Simulation summary

tetragonal ordered W0.5Mo0.5O3 [#85], +2% [100] uniaxial strain, lateral dimensions fixed / PBEsol / average nearest-neighbor distance 1.818 Å / smallest first-neighbour distance of molybdenum 1.732 Å / longest Mo–neighbour distance in the first coordination sphere 1.901 Å
trigonal ZrPtS4 [#156] / PBE+D3(BJ) / C33 41.82 GPa / C44 10.94 GPa / ν_VRH 0.255
Sr2HfSnO6 [P4/mmm] / LDA (remark: doubtful: it includes the strain energy of another functional's geometry) / ΔHf -3.17 eV/atom
trigonal Pb2MgSeTe2 [#164] / PBE / incompressibility 44 GPa
SiO2 [I-4m2], -0.75% biaxial strain in the (100) plane / PBEsol / c 12.08 Å / crystallographic density Dx 1.586 g/cm³ / average nearest-neighbor distance 1.620 Å / smallest first-neighbour distance of silicon 1.613 Å / longest Si–neighbour distance in the first coordination sphere 1.631 Å / perpendicular strain ε⊥ along the (100) normal 0.603 % [measured: unstrained SiO2 (hexagonal): density 2650 kg/m³ (298 K)]
cubic Ti4PdPt3Sn4 [#215] / LDA (remark: doubtful: it includes the strain energy of another functional's geometry) / ΔHf -0.81 eV/atom
wurtzite GaSb [P63mc], +3.6% biaxial strain in the (0001) plane / PBEsol / strain energy per atom 23.46 meV per atom / half-trace of the in-plane stress tensor (compression negative) 3.603 GPa
tetragonal Fe2PtNi9 [#123] / PBE / magnetic moment per atom 0.93 μ_B/atom
monoclinic ordered TiNiGe0.5Si0.5 [#11], +1% (010) biaxial strain, out-of-plane dimension fixed / LDA / strain energy per atom 3.465 meV per atom / half-trace of the in-plane stress tensor (compression negative) 4.228 GPa
monoclinic AlScO3 [#12] / RPBE (remark: without LO-TO splitting) / maximum zone-center phonon frequency (no LO-TO splitting) 748 cm-1
orthorhombic AlB3N3P [#25] / r2SCAN+D3(BJ) (remark: doubtful) / directional harmonic mean hole mass ⟨1/mh*⟩⁻¹ 0.437 mₑ
3R-MoS2, uniaxial strain ∥ [11-20]: +0.8% / HSE06 / calculated energy band gap 1.32 eV
Ti2N2S [Cmc21], at 4 GPa / PBEsol / mean atomic volume 16.0 Å³ per atom
hexagonal RuCu [#187] / PET-OMat-S (machine-learned potential) / ΔHf 0.32 eV/atom
Nb2CN [P4/nmm] / r2SCAN+rVV10 (remark: doubtful) / DOS within ~0.4 eV of EF 0.447 states/eV per atom
hexagonal MoVTe4 [#187] / PBE / DOS within ~0.2 eV of EF 0.193 states/eV per atom / electron spin polarization in an energy window around EF -33.34 % / largest atomic spin magnetic moment 1.252 Bohr magnetons
cubic NiNbMo2 [#225] / PBE / softest optical mode frequency at q = 0 (negative if unstable) 100.3 cm-1
orthorhombic Mn2HgTe3 [#44] / PBE (remark: not the ground state) / mean atomic volume 33.5 Å³ per atom
trigonal Lu2S2Se [#164] / PET-OMat-S+D3(BJ) (machine-learned potential) / C11 55.91 GPa / C12 28.91 GPa / C13 16.72 GPa / C33 93.09 GPa / C44 -3.26 GPa
Cs2SrPbCl6 [P4/mmm] / PBEsol+D3 / calculated lowest direct bandgap 2.471 eV
tetragonal LiInO2, at 20 GPa / PET-MAD-S 1.6 (machine-learned potential) / mean atomic volume 9.4 Å³ per atom
monoclinic AgInGa2 [#12] / AM05 / calculated energy band gap 0.00 eV
InVTe4 [P2/m], +1.5% biaxial strain in the (001) plane / LDA / magnetic moment per atom 0.00 μ_B/atom
monoclinic ordered Cd0.25Hg0.25Zn0.5Te [#8], uniaxial strain ∥ [010]: +1% / HSE06@PBE / calculated energy band gap 1.03 eV
trigonal ordered W0.5Mo0.5N [#156], ε_biax = -2.4% in the (0001) plane / PBE / DOS within ~0.2 eV of EF 0.350 states/eV per atom / strain energy per atom 29.83 meV per atom / half-trace of the in-plane stress tensor (compression negative) -19.68 GPa
WC-type NbN / PBE / mean atomic volume 10.9 Å³ per atom [measured: volume 10.44 Å³/atom (diffraction)]
ordered HfS0.5SeTe0.5, 2D sheet / PBE+D3(BJ) / DOS within ~0.2 eV of EF 0.197 states/eV per atom
monoclinic ordered Sn0.5Si0.5O2 [#3], ε_biax = +1% in the (001) plane / PBE / mean atomic volume 16.1 Å³ per atom
orthorhombic Pd3Au3Sn2 [#25], -2.4% (001) biaxial strain, out-of-plane dimension fixed / PET-OMat-S (machine-learned potential) / strain energy per atom 18.53 meV per atom / half-trace of the in-plane stress tensor (compression negative) -7.347 GPa
trigonal VSn2S3Se3 [#156] / PBE+D3(BJ) / ΔHf -0.50 eV/atom
rhombohedral ordered Cd0.5Zn0.5Se [#160], ε_biax = +1.5% in the (0001) plane / PBEsol / lattice parameter a 4.196 Å / c 20.22 Å / crystallographic density Dx 5.424 g/cm³ / average nearest-neighbor distance 2.502 Å / smallest first-neighbour distance of zinc 2.437 Å / longest Zn–neighbour distance in the first coordination sphere 2.521 Å
monoclinic LaTi3Si4 [#6] / r²SCAN / lattice parameter a 5.197 Å / b-axis lattice constant 3.696 Å / c 7.429 Å / crystallographic density Dx 4.597 g/cm³ / average nearest-neighbor distance 2.537 Å / β (conventional cell) 92.03 deg